DFT results

With PBE, we obtain for ordered In₀.₇₅Ga₀.₂₅Sb (R3m) an average volume per atom of 34.9 Å³ per atom.
Calculations on Na₃Ag₃P₂ (Pmmm) with MACE-MPA-0 (machine-learned potential) yield a lowest q = 0 optical phonon frequency ν_opt (minus sign if imaginary) of -67.50 cm⁻¹.
Calculations on ordered Si₀.₇₅Ge₀.₂₅O₂ (P4/mmm) with HSE06@PBE yield a calculated electronic band gap of 2.25 eV.
Calculations on LaCuOSe (P4/nmm) (+2% uniaxial strain along [100], other dimensions held) with PBEsol yield a lowest q = 0 optical phonon frequency ν_opt (minus sign if imaginary) of 42.40 cm⁻¹, an average electronic part of the relative permittivity of 8.272 and a n_∞ (orientational average) of 2.876.
Calculations on PbSiGe₂ (Pmm2) (uniaxial [100] strain of +1.5%) with PBE yield a strain energy of 1.385 meV/atom and a longitudinal stress in uniaxial tension (+) or compression (−) of 1.063 GPa.
Calculations on W₂Mo₂Se₇Te (P3m1) (+3% biaxial (0001) strain at constant perpendicular cell length) with HSE06@PBE yield a calculated E_g^dir of 1.518 eV.
Calculations on AuGa2 (Fm-3m) with SCAN yield a density of states within about 0.2 eV of the Fermi energy of 0.284 states/eV per atom and a mean Fermi velocity ⟨v_F⟩ of 11.50 10⁵ m/s.
With AM05, we obtain for ordered CdS₀.₇₅Se₀.₂₅ (Amm2) (uniaxial [010] strain of +1.5%) a strain energy of 0.853 meV/atom and a longitudinal stress in uniaxial tension (+) or compression (−) of 0.697 GPa.
Calculations on cubic K2SiF6 (Fm-3m) (-1.6% uniaxial strain along [001]) with PBE yield an average volume per atom of 15.6 Å³ per atom. When unstrained K2SiF6 (Fm-3m) is measured, the volume is 14.99 Å³/atom (diffraction).
Calculations on Zn6S5Te (Cm) (+2% uniaxial strain along [100]) with PBE yield a m_e* of 0.15 m0.
With PBEsol, we obtain for IrCo (R3̄m) (under biaxial strain of -1% in the (0001) plane) an average volume per atom of 12.3 Å³ per atom.
Calculations on KCuCrN2 (P-4m2) (on the lattice of KCuWN2) with PBE yield a magnetic moment of 0.40 μB per atom.
With PBE, we obtain for TaW₃ (Ama2) (uniaxial [001] strain of +2.25%) a distance from W to its farthest first-shell neighbor of 3.226 angstrom and an average lateral strain of -0.781 %.
With r2SCAN+D4, we obtain for silver gallium oxide (AgGaO₂) (P3m1) an average volume per atom of 13.1 Å³ per atom. Experiment gives AgGaO2 (Pna21) a volume of 13.59 Å³/atom (293 K, diffraction).
Calculations on Nb₆AlBi (Pm3̄) with PBEsol yield a ρ of 9.203 g/cm³, a mean distance to the closest neighbouring atom of 2.618 angstrom, a lattice parameter a of 5.231 angstrom and an avg. NN distance at the Bi site (12 neighbors) of 2.947 angstrom.
With MACE-MPA-0 (machine-learned potential), we obtain for InAlO₃ (I4/mcm) an average volume per atom of 10.2 Å³ per atom.
With LDA, we obtain for an isolated sheet of CdPb₃O₄ (+1.6% in-plane biaxial strain) an ionization potential of 4.40 eV.
Calculations on NiAl5 (C2/m) (+4.5% biaxial strain in the (001) plane, other dimensions held) with r2SCAN yield a mean distance to the closest neighbouring atom of 2.744 angstrom, a shortest Ni–X distance (X in the first shell) of 2.741 angstrom and a distance from Ni to its farthest first-shell neighbor of 2.879 angstrom.
Calculations on rubidium bromide (RbBr) (Pm3̄m) (under biaxial strain of +1% in the (001) plane) with optB88-vdW yield a calculated E_g^dir of 4.220 eV. When unstrained RbBr (Fm-3m) is measured, the band gap is 7.2 eV.
With r2SCAN+D3(BJ)-ATM, we obtain for ScGaGeSiO₇ (P1) (under biaxial strain of -1% in the (001) plane) an average electronic part of the relative permittivity of 3.452 and a n_∞ (orientational average) of 1.858.
With SevenNet-l3i5 (machine-learned potential), we obtain for Ti₃Co₃Ge₂Si (P6̄) an average volume per atom of 13.5 Å³ per atom.
With PET-OMat-S (machine-learned potential), we obtain for Ce2SnPbO6 (R3) (+1% biaxial strain in the (0001) plane) (remark: doubtful) an average volume per atom of 18.3 Å³ per atom.
Calculations on scheelite-type silver pertechnetate (I4₁/a) (3 GPa) with PBE yield an average volume per atom of 13.6 Å³ per atom. Experimentally, AgTcO4 (I41/a) at ambient pressure has a volume of 13.84 Å³/atom (100 K, diffraction).
Calculations on ReSeTe (P3m1) with PBE+D3(BJ) yield a calculated electronic band gap of 0.00 eV.
Calculations on Al₄N₃Sb (P3m1) with r2SCAN (remark: doubtful: the cells may differ in a second way, such as a distortion that only some of them made, so their differences needn't come from the stated change) yield a density of states within about 0.4 eV of the Fermi energy of 0.110 states/eV per atom.
Calculations on NaCl-type calcium selenide (0.5 GPa) with PW91 yield an average volume per atom of 26.2 Å³ per atom.
Calculations on Au4Cl3Br (P4/mmm) with SevenNet-0 (machine-learned potential) (remark: without LO-TO splitting) yield a top zone-centre optical mode of 180 cm⁻¹.
With PBE, we obtain for Hf3ZrCP3 (Amm2) an average volume per atom of 16.8 Å³ per atom.
With LAK, we obtain for K2AgMnF6 (Fm-3m) a magnetic moment of 0.40 μB per atom.
With PBEsol, we obtain for KAlTe2 (I4/mcm) (-1% biaxial strain in the (001) plane) (remark: without LO-TO splitting) a top zone-centre optical mode of 336 cm⁻¹.
With PBEsol, we obtain for rh-indium(III) oxide (under biaxial strain of +2% in the (0001) plane) a lattice strain Δd/d_0 of the (0001) planes of -2.098 %.
With PET-OMat-S (machine-learned potential), we obtain for PbTiO₂S (P4/mmm) (5 GPa) a lowest q = 0 optical phonon frequency ν_opt (minus sign if imaginary) of -286.7 cm⁻¹.